Calculated properties

According to r2SCAN+D3(BJ), YHI2 (space group P63/mmc) has a formation energy of -1.59 eV per atom.
At the r²SCAN level, Al$_4$AsB$_2$Sb$_5$ (space group P3m1, No. 156) shows a volume of 24.6 Å³ per atom.
At the PBEsol+D3 level, Cl$_2$OZn$_2$ (space group P$\bar{3}$m1, No. 164) (remark: without LO-TO splitting) shows a highest zone-center phonon frequency of 402 cm⁻¹.
According to HSE06, Ca3Al2Se6 (space group R3) has a formation energy of -1.50 eV per atom.
According to rev-vdW-DF2, BP$_2$Ti$_6$ (space group P$\bar{6}$2m, No. 189) has a formation energy of -0.98 eV per atom.
According to r2SCAN+rVV10, 1T-silicon ditelluride (biaxially strained by +2.4% in the (0001) plane, cell otherwise fixed) has a density of states within about 0.2 eV of the Fermi level of 0.451 states/eV per atom, a mean Fermi velocity of 4.182 10⁵ m/s, an energy relative to the unstrained cell of 13.52 meV/atom and a mean in-plane stress, positive in tension of 3.026 GPa.
According to r²SCAN, HgKRbSe (space group I$\bar{4}$m2, No. 119) has a lattice constant a of 5.736 Å, a lattice constant c of 8.115 Å, a density of 5.027 g/cm³, a mean distance to the nearest neighbour of 3.513 Å and a mean distance from Se to its 8 nearest neighbours of 3.513 Å.
According to MACE-MPA-0 (machine-learned potential), Co$_2$GePSr (space group I4mm, No. 107) has a lowest optical phonon at the zone centre (negative if imaginary) of 110.0 cm⁻¹.
At the r2SCAN+D3(BJ) level, HfTiS3Se (space group Cm) (remark: without LO-TO splitting) shows a highest zone-center phonon frequency of 352 cm⁻¹.
According to BLYP, Mo$_3$V (space group P4/mmm, No. 123) has a volume of 15.8 Å³ per atom.
As measured, unstrained Al2Ru (Fddd) has a band gap of 0.3 eV (polycrystal, 95% dense, Arrhenius fit of resistivity above 500 K). According to HSE06, TiSi2-type Al$_2$Ru (+1.5% [010] uniaxial strain) has a computed band gap of 0.59 eV.
At the GFN1-xTB (tight binding) level, Ag$_2$BeBrI$_3$ (space group Cm, No. 8) shows a mean electron effective mass of 0.38 electron masses.
At the WC level, Ni$_2$PtSi$_2$ (space group P4/mbm, No. 127) (remark: doubtful: it includes the strain energy of another functional's geometry) shows a formation energy of -0.55 eV per atom.
Experimentally, In0.5Al0.5N (alloy, wurtzite, P63mc) has an optical gap of 2.56 eV (film, sputtered on sapphire, degenerate n-type 10^20-10^21 cm-3, Burstein-Moss shifted). At the evGW0@r2SCAN level, ordered In$_{0.5}$Al$_{0.5}$N (space group R3m, No. 160) (ε$_{biax}$ = -1.5% in the (10$\bar{1}$0) plane) shows a computed smallest direct gap of 2.125 eV.
According to PBEsol, Nb2GaC MAX phase (space group P63/mmc) (+1.6% biaxial strain in the (10-10) plane) has a lowest optical phonon at the zone centre (negative if imaginary) of 78.32 cm⁻¹.
In the lab, RuSe2 (Pa-3) shows a formation enthalpy of -175.3 kJ/mol (298 K). According to revTPSS, RuSe2 (space group P42/mnm) has a formation energy of -0.10 eV per atom.
At the PBEsol level, Bi$_2$Sc$_3$Se (space group Immm, No. 71) shows a computed band gap of 0.00 eV.
At the r²SCAN level, AgAl (space group Pm, No. 6) shows a density of states within about 0.2 eV of the Fermi level of 0.270 states/eV per atom.
According to r2SCAN+rVV10+SOC, AgAuSn2 (space group P4/mmm) has a formation energy of 0.13 eV per atom.
According to HSE06, RhPdZnAl (space group P4mm) (at 6 GPa) (remark: without LO-TO splitting) has a highest zone-center phonon frequency of 352 cm⁻¹.
At the r2SCAN+D3(BJ) level, Pt$_3$S$_5$Se (space group R3, No. 146) shows a lattice constant a of 6.198 Å, a lattice constant c of 15.43 Å, a density of 8.005 g/cm³ and a mean distance to the nearest neighbour of 2.399 Å.
At the rVV10 level, PbPdS$_4$ (space group C2/m, No. 12) (constrained to the PdSnS$_4$ lattice) (remark: without LO-TO splitting) shows a highest zone-center phonon frequency of 305 cm⁻¹.
According to r2SCAN+D4, LaN$_2$ (space group I4/mmm, No. 139) has a formation energy of -1.06 eV per atom.
At the PBEsol level, CuInIrZr (space group F$\bar{4}$3m, No. 216) shows a volume of 16.6 Å³ per atom.